Simulation summary

[DFT (r2SCAN)] Li3AuC4 (C2/m, no. 12): density = 3.93 g/cm³, energy above competing phases = 298 meV/atom, cohesive energy = 4.73 eV/atom
[DFT (PBE)] ZrBe2H (P-6m2): density = 4.47 g/cm³, energy above competing phases = 68 meV/atom, cohesive energy = 4.27 eV/atom, states at Fermi level = 0.32 per eV per atom
[hybrid DFT (HSE06)] LiBe(SO4)F (P-1, no. 2): net moment = 0.00 μB per atom
[hybrid DFT (HSE06)] Sr2BiH (P4/nmm, no. 129): theoretical band gap = 1.28 eV
[HSE06, on the structure from r²SCAN+rVV10, of the electrons alone, at long wavelengths] NaBeAs (P63/mmc): refractive index in HSE06 = 2.665, birefringence in HSE06 = 0.388
[DFT (r2SCAN)] BaSiB2O6 (P2_12_12_1, no. 19): volume = 11.6 Å³ per atom
[DFT (PBE)] CoBe (Pm-3m): bulk modulus = 200 GPa
[DFT (r2SCAN)] La2CBr2 (R-3m, no. 166): net moment = 0.00 μB per atom
[DFT (r2SCAN)] Co13Ni10B6 (Fm-3m, no. 225): largest atomic moment = 1.96 μB, magnetisation = 0.97 T, size of the spin polarisation at Fermi level = 60 %, lead of parallel spins over the best other order = 38 meV per magnetic atom
[DFT (r2SCAN)] sodium rhenate(VII) (Cmcm, no. 63): shear modulus = 13.1 GPa, Young's modulus = 32 GPa
[hybrid DFT (HSE06)] alpha-diantimony tritelluride: theoretical band gap = 0.43 eV [measured: band gap = 0.3 eV (rhombohedral)]
[r²SCAN+D4] LiSbS2 (Pnma), gap: HSE06, wavelength: 589, thickness: 500: theoretical Kane energy of the transition across the least direct gap = 0.23 eV
[r²SCAN+U] TiO2(B) (C2/m): theoretical least direct gap = 3.55 eV [measured: TiO2 (anatase, I41/amd): smallest direct gap = 3.5 eV]
[r²SCANh] RbNaMoO4 (Pna2_1, no. 33): volume = 19.3 Å³ per atom
[r²SCAN+rVV10] MnTh2S5 (C2/c, no. 15): largest atomic moment = 4.22 μB, magnetisation = 0.00 T, lead of parallel spins over the best other order = -69 meV per magnetic atom
[DFT (r2SCAN)] BeMn2N2 (I4/mmm, no. 139): volume = 13.8 Å³ per atom
[r²SCAN+rVV10] LiCaN (Pnma, no. 62): volume = 12.1 Å³ per atom
[r²SCAN+rVV10] CsSn2Cl5 (I4/mcm): volume = 30.0 Å³ per atom [measured: volume = 30.91 Å³/atom (diffraction)]
[DFT (r2SCAN)] La2MgGa2 (P4/mbm, no. 127): energy of formation = -0.55 eV per atom
[DFT (r2SCAN)] Sr2AlOsO6 (Fm-3m): energy of formation = -2.64 eV per atom
[DFT (PBEsol)] dilithium tetrafluoroberyllate (Fd-3m, no. 227): theoretical band gap = 8.86 eV
[DFT (r2SCAN)] Zr3Cu4Si6 (I4/mmm): theoretical band gap = 0.00 eV
[r²SCAN+U+rVV10] Mo3O3Cl11 (P1, no. 1) (remark: the magnetic order is undecided): net moment = 0.06 μB per atom
[DFT (r2SCAN)] Th6InAl (Fm-3m): density = 10.74 g/cm³, energy above competing phases = 34 meV/atom, cohesive energy = 5.38 eV/atom, states at Fermi level = 0.98 per eV per atom
[DFT (r2SCAN)] YNiMn2O6 (Pc, no. 7): energy of formation = -2.30 eV per atom
[DD-r²SCANH with spin-orbit coupling] HgAl2O4 (Pnnm, no. 58): theoretical band gap = 5.18 eV
[DFT (PBE)] Ta3Co (I-42m, no. 121): theoretical band gap = 0.00 eV
[DFT (r2SCAN)] LiBaBi (P-6m2): net moment = 0.00 μB per atom
[DFT (r2SCAN)] TlPaF6 (Cmme): theoretical band gap = 3.21 eV
[DFT (r2SCAN)] NaBeSiF7 (R3): volume = 19.5 Å³ per atom
[DFT (r2SCAN)] PdV4S8 (I-4m2, no. 119): largest atomic moment = 1.36 μB, magnetisation = 0.31 T, size of the spin polarisation at Fermi level = 12 %, lead of parallel spins over the best other order = 6 meV per magnetic atom
[DFT (r2SCAN)] K2Cu2IrO6 (C2/m, no. 12): density = 5.40 g/cm³, energy above competing phases = 64 meV/atom, cohesive energy = 4.11 eV/atom